First-principles data

## Al5AsSb4 (Imm2), (100) surface, 8.6 Å film
HSE12s+SOC results
calculated band gap: 1.3 eV

## orthorhombic copper germanium sulfide (Imm2), (010)-oriented surface, 16.5 Å thick
DFT-HSE06 results
calculated band gap: 0.7 eV
measured: bulk Cu2GeS3 (Cc): band gap = 1.59 eV (exciton photoluminescence)

## tetragonal Sc2ZrCo3 (P4/mmm), (110)-oriented surface, 8.8 Å thick
DFT-HSE06 results
calculated band gap: 0.0 eV

## MgZnLa2Sn2 (Immm)
DFT-HSE06 results
calculated band gap: 0.0 eV

## hexagonal Zr6PdTe2 (P-62m)
DFT-HSE06 results
calculated band gap: 0.0 eV

## hexagonal GdPdTl (P-62m), (10-10)-oriented surface, 20.0 Å thick
DFT-r2SCAN results
calculated band gap: 0.0 eV

## tetragonal Ba4As2O (I4mm)
N12-SX results
calculated band gap: 1.2 eV

## Nb4Ru5Co (C2/m)
GAM results
calculated band gap: 0.0 eV